r²SCAN gives CdMnO5Sr2 (Immm, No. 71) (remark: not the ground state) a largest local magnetic moment (spin contribution) of 2.743 μ_B. LDA predicts that Al3GaInP5 (R3m, No. 160) ((0001) in-plane biaxial strain of +1.2%) has a theoretical minimum direct energy gap of 1.071 eV. PBEsol gives Au5Co (Cmmm, No. 65) (ferromagnetic) a magnetic moment per atom of 0.3 μB/atom. PBEsol gives TaNb2Ni2Al7 (Cm) an electronic DOS in a window of about ±0.4 eV centered on the Fermi energy of 0.613 states/eV per atom. r²SCAN predicts that W (Fd-3m) (+2.25% biaxial strain in the (001) plane) has a cell volume per atom of 17 A^3/atom. Experiment gives unstrained W (Im-3m) a volume of 15.85 Å³/atom (298 K, diffraction). OFR2 gives Hf2S2Se4Sn (P3m1, No. 156) (P = 3 GPa) a theoretical minimum direct energy gap of 1.355 eV. r2SCAN+rVV10 gives W2RuPt2Si4 (P3m1) a cell volume per atom of 16 A^3/atom. HSE06 predicts that RbNbO3 (P4mm) has a mass density of 4.548 g/cm3, a mean distance to the closest neighbouring atom of 2.082 Å, a cell parameter a of 3.802 Å, a c of 5.717 Å and a mean distance between the rubidium site and the 8 closest atoms of 2.945 Å.